| Formula | Space group | System | Theory | V/N [Å^3/atom] | expt. |
|---|---|---|---|---|---|
| NaVW2O8 | P2/c | - | r2SCAN+U | 12 | - |
| Rb2Ba2Sr2W2O11 | C2 | - | r2SCAN meta-GGA | 16 | - |
| V7Mn | Im-3m | - | DFT (PBEsol) | 13 | - |
| La3SiCl2 | Immm | no spin | r2SCAN meta-GGA | 27 | - |
| Re2Ni3Ir4 | P4/mmm | - | r2SCAN meta-GGA | 13 | - |
| Li6Ni13Si6O32 | C2/m | - | r2SCAN meta-GGA | 9 | - |
| Mg3FeO4 | R-3m | - | r2SCAN+U | 10 | - |
| Zr5RuSn2 | I4/mcm | - | r2SCAN meta-GGA | 22 | - |
| MoIrSi | Pnma | no spin | r2SCAN meta-GGA | 14 | - |
| SrNi2Sn2 | I4/mmm | - | r2SCAN meta-GGA | 22 | - |
| Au4In3Sn5 | P-43m | - | r2SCAN meta-GGA | 25 | - |
| CuCoF6 | R-3 | - | r2SCAN meta-GGA | 11 | - |
| Cu2NiF6 | P21/c | - | r2SCANh | 11 | - |
| AgBi2O2I3 | P21/m | - | r2SCAN+rVV10 | 27 | - |
| Sc3NiPt2Sn3 | P-62m | - | r2SCAN meta-GGA | 19 | - |
| NaLi5(CO3)3 | P31 | - | HSE06 hybrid DFT | 10 | - |
| RuRh | P-6m2 | - | r2SCAN meta-GGA | 14 | - |
| Ti3Cu4 | I4/mmm | - | DFT (PBE) | 14 | volume 13.86 Å³/atom (diffraction) |
| CdZnS2 | Pna21 | - | r2SCAN meta-GGA | 22 | - |
| NaSrI3 | P3m1 | no spin | r2SCAN+rVV10 | 42 | - |
| LiCu2As2 | C2/m | - | r2SCAN meta-GGA | 16 | - |
| CrTcF6 | P4/m | - | r2SCAN+U | 14 | - |
| MgWO4 | Cmcm | - | r2SCAN meta-GGA | 13 | MgWO4 (P2/c): volume 11.00 Å³/atom (diffraction) |
| ScRhPd6 | Fm-3m | - | DFT (PBE) | 15 | - |
| LuZnGaO4 | R3m | - | r2SCAN meta-GGA | 12 | - |
| YCoSn | P-62m | - | r2SCAN+rVV10 | 20 | - |
| NHS2F6 | Imm2 | - | rev-vdW-DF2 | 16 | - |
| NaBiF6 | R-3 | - | DFT (PBE) | 19 | volume 16.36 Å³/atom (diffraction) |
| Tl4Sb4O13 | F-43m | - | r2SCAN meta-GGA | 14 | - |
| spinel Zr3N4 | - | - | DFT (PBE) | 14 | Zr3N4 (I-43d): volume 10.94 Å³/atom (diffraction) |
| Li8Bi2O7 | C2/m | - | r2SCAN meta-GGA | 12 | - |
| NaLi2As | Pnma | - | r2SCAN+rVV10 | 19 | - |